When PtBr2I2 [Cmmm] is calculated with RPA@r²SCAN, the formation energy per atom is -0.39 eV/atom.

We ran PET-OMat-S (machine-learned potential) on AlB2-type VB2 [P6/mmm] and found that its G_VRH is 232.6 GPa, its VRH Young's modulus is 544.4 GPa, its elastic tensor component C11 is 659.2 GPa, its elastic tensor component C12 is 117.4 GPa, its elastic tensor component C13 is 117.2 GPa and its elastic tensor component C33 is 478.9 GPa. Measurements on it find a Young's modulus of 510 GPa.

We ran PBEsol+DMFT on tetragonal Ir2Ru4Sc3Hf3 [P4/mmm] and found that its largest screened d-shell local moment in the paramagnetic phase is 0.000 Bohr magnetons, its instantaneous d-shell moment (maximum over sites) is 1.433 Bohr magnetons and its quasi-particle mass in units of the bare band mass is 1.034.

We ran PET-OMat-S (machine-learned potential) on tetragonal AlPb2Co3 [I4/mmm] and found that its lowest zone-center optical phonon frequency (negative if imaginary) is 24.86 1/cm.

When orthorhombic Al6Cu5Pt [Cmmm] is calculated with DFT-PBEsol, the formation energy per atom is -0.33 eV/atom.

We ran MACE-MPA-0 (machine-learned potential) on Sc3AuGa3Ge2 [P-62m] and found that its K_0 is 98 GPa.

When orthorhombic Al2Cu12MgLi [Imm2] (under biaxial strain of -0.8% in the (010) plane) is calculated with PET-OMat-S (machine-learned potential), the volume is 12.3 Å³/atom.

When orthorhombic SnWS4 [Pmmn] is calculated with r²SCAN-L (remark: doubtful: it includes the strain energy of another functional's geometry), the formation energy per atom is -0.38 eV/atom.

We ran SOGGA on tetragonal AuMnSc2C [P4/mmm] (remark: not the ground state) and found that its near-Fermi-level density of states (DOS, window half-width ≈ 0.2 eV) is 0.916 states/eV per atom, its spin polarization near the Fermi level is -37.36 % and its orbital moment m_orb of the most strongly magnetic element is -0.009 Bohr magnetons.

When monoclinic Al2Ge2O7 [C2/m] (at 9 gigapascals) is calculated with DFT-r2SCAN, the volume is 10.2 Å³/atom. In the lab, Al2Ge2O7 (C2/c) at ambient pressure shows a volume of 11.39 Å³/atom (diffraction).

When tetragonal Al5Pt2Ta [I4/mmm] (same cell size and shape as TaNi2Al5) is calculated with MACE-MPA-0 (machine-learned potential), the G_VRH is 95.31 GPa, the VRH Young's modulus is 255.5 GPa, the elastic tensor component C11 is 342.7 GPa, the elastic tensor component C12 is 205.5 GPa, the elastic tensor component C13 is 229.3 GPa and the elastic tensor component C33 is 402.1 GPa.

When tetragonal TaZrScO6 [P42nm] is calculated with mBEEF, the hole effective mass (harmonic mean over directions) is 2.144 mₑ.